Computed values

[DFT (PBEsol)] trigonal AlGaNAs (space group P3m1, No. 156), +4.5% strain along the [11̄00] axis, no transverse cell relaxation: avg. NN distance r_NN = 2.067 angstrom, shortest bond length from As to its first coordination sphere = 2.372 angstrom, longest As bond length in the first coordination shell = 2.462 angstrom
[WC] tetragonal InYN₂ (space group I4₁/amd, No. 141): calculated bandgap energy = 1.09 eV
[CHGNet 0.3.0+D3(BJ) (machine-learned potential)] Nb2O5 (space group P21/m): minimum optical phonon frequency ω_min at the Γ point (imaginary modes negative) = 84.71 cm⁻¹
[PBE+D3(BJ)] Sr3Fe2O5Br2 (space group I4/mmm), +0.75% uniaxial strain along [001]: near-Fermi-level density of states (DOS, window half-width ≈ 0.4 eV) = 0.338 states/eV per atom, spin polarisation in the vicinity of the Fermi level = -25.85 %, largest on-site spin moment = 3.269 Bohr magnetons, energy difference ΔE with respect to the unstrained lattice = 0.022 meV/atom, uniaxial stress (+ tensile, − compressive) = 0.254 GPa; vs experimental value: Sr3Fe2O5Br2 (I4/mmm): ordered moment = 4.07 μB (for Fe, at 2 K, by neutron diffraction, on a powder)
[DFT (PBEsol)] hexagonal MnS (space group P6₃/mmc, No. 194), 5 GPa: magnetic moment per atom = 0.00 μ_B/atom
[HSE06@PBE] tetragonal Bi₂O₂Se (space group I4/mmm, No. 139), [001] axis strained uniaxially by +1.5%: calculated minimum direct band gap = 2.270 eV
[DFT-LDA] beta-Sb2Te3 (space group C2/m): mean atomic volume = 31.1 Å3/atom; vs experimental value: Sb2Te3 (R-3m): volume = 31.24 Å³/atom (diffraction)
[LDA (VWN)] cubic perovskite MnSrO₃ (remark: not the ground state): magnetic moment per atom = 0.60 μ_B/atom
[DFT (PBEsol)] FeB-type HfSi (space group Pnma), +2.4% biaxial strain in the (100) plane (remark: doubtful): energy difference ΔE with respect to the unstrained lattice = 16.57 meV/atom
[DFT (r2SCAN)] fluorite-type CuAl₂: single-crystal elastic constant C44 = 70.80 GPa, VRH Poisson's ratio = 0.251, longitudinal wave velocity of the polycrystalline aggregate = 6.801 km s⁻¹, polycrystalline shear wave velocity = 3.922 km s⁻¹, Debye temperature Θ_D from the average sound velocity = 517.8 K; vs experimental value: CuAl2 (I4/mcm): Poisson's ratio = 0.34 (4.2 K, ultrasonic pulse-echo), Debye temperature = 402 K (single crystal, from elastic constants, pulse-echo-overlap elastic constants at 4.2 K)
[PET-OMAD-S (machine-learned potential)] tetragonal Ge₅As₃ (space group P4/mmm, No. 123), ordering with P4/mmm symmetry, 58% of pairs unlike: arithmetic mean of the Voigt and Reuss shear moduli = 30.02 GPa, modulus of elasticity (Hill average) = 79.84 GPa, configurational energy (Pm3̄m ordering taken as zero) = 12.20 meV/atom
[DFT (PBEsol)] orthorhombic ordered Ta₀.₂Nb₀.₈N (space group Amm2, No. 38): formation energy = -1.37 eV/atom
[MACE-MPA-0 (machine-learned potential)] Sn3GeO4 (space group Cm) (remark: doubtful: it includes the strain energy of another functional's geometry): formation energy = -1.25 eV/atom
[SCAN] cubic ordered Ge₀.₁₂₅Si₀.₈₇₅ (space group P4̄3m, No. 215): minimum optical phonon frequency ω_min at the Γ point (imaginary modes negative) = 124.9 cm⁻¹
[PET-OMat-S (machine-learned potential)] tetragonal W₂LaAgSe₈ (space group I4̄, No. 82): mean atomic volume = 27.7 Å3/atom
[DFT (PBE)] trigonal Mn₂MgTe₃ (space group P3̄m1, No. 164), in the unit cell of CdMn₂Te₃: avg. NN distance r_NN = 2.938 angstrom, Mg-site bond length averaged over the 8 nearest neighbours = 3.108 angstrom